Calculated properties

Formula	Space group	Functional	Average volume per atom [Å^3/atom]	observed
C12H24Al2F12N24Zn3	R-3	r²SCAN+rVV10	10.1	-
tetragonal intermetallic Ca4ScSn3	I4/mcm, tetragonal	r2SCAN	29.2	-
orthorhombic intermetallic Sc2Rh2Ga	Immm, orthorhombic	r2SCAN	17.4	-
monoclinic Rb2GeTeSe2	C2/m, monoclinic	r²SCAN+rVV10	35.6	-
Mg3TiRh4	P4/mmm	r2SCAN	14.6	-
orthorhombic niobium nickel boride NbNi2B4	Immm, orthorhombic	r2SCAN	8.6	-
tetragonal nickel gallium arsenide Ni9GaAs2	P4/mmm, tetragonal	r2SCAN	11.1	-
Tl3InBr4	I4/mmm	r²SCAN+rVV10	35.8	-
tetragonal calcium gold aluminum silicide Ca2Au3Al4Si	P-4m2, tetragonal	r2SCAN	19.8	-
rhombohedral strontium cobalt oxide Sr4CoO6	R-3c, rhombohedral	r²SCAN+U	14.3	-
orthorhombic intermetallic ScZnAl	Immm, orthorhombic	r2SCAN	17.7	-
tetragonal intermetallic BaPt4Zn9	I4/mcm, tetragonal	r2SCAN	16.5	-
tetragonal intermetallic BaAu4Bi2	I4/mmm, tetragonal	r²SCAN+rVV10	24.9	-
orthorhombic intermetallic Mg2Pd2In	Fdd2, orthorhombic	r2SCAN	17.9	-
orthorhombic Ag(AsF6)F	Imma, orthorhombic	r2SCAN	15.3	Ag(AsF6)F (Pnma): volume 14.52 Å³/atom (diffraction)
orthorhombic strontium niobium oxide SrNb5O13	Pbcm, orthorhombic	r2SCAN	13.1	-
orthorhombic zinc indate	Pnma, orthorhombic	r2SCAN	12.9	-
rhombohedral intermetallic CaPd4Zn2Ga	R-3m, rhombohedral	r2SCAN	16.6	-
CaHgSn	P63/mmc	r2SCAN	27.5	-
monoclinic intermetallic Ca3Au3Zn	C2/m, monoclinic	r2SCAN	23.8	-
tetragonal chromium ruthenium oxide CrRuO4	I41md, tetragonal	r²SCAN+U	10.3	-
monoclinic cesium americium oxide Cs4AmO4	C2/m, monoclinic	r2SCAN	25.0	-
Ta2Cr3B4	P21/c	r2SCAN	9.9	-
orthorhombic intermetallic Ca2YIn2	Pnma, orthorhombic	r2SCAN	29.1	-
orthorhombic lanthanum tungsten carbide La2WC3	Cmce, orthorhombic	r2SCAN	18.3	-
C16H15N3O	P21	r²SCAN+rVV10	9.0	-
triclinic NaTi2(P2O7)2	P1, triclinic	r²SCAN+U	12.6	-
monoclinic silver copper fluoride AgCuF3	P21/c, monoclinic	r2SCAN	12.7	-
triclinic C12H8Br2CuN4Se2	P-1, triclinic	r²SCAN+rVV10	12.5	-
orthorhombic intermetallic BaAg2AuZn	Imm2, orthorhombic	r2SCAN	24.0	-
trigonal intermetallic Hf2NbMn8Al	P3m1, trigonal	r2SCAN	14.9	-
La2Ag	I4/mcm	r2SCAN	30.7	-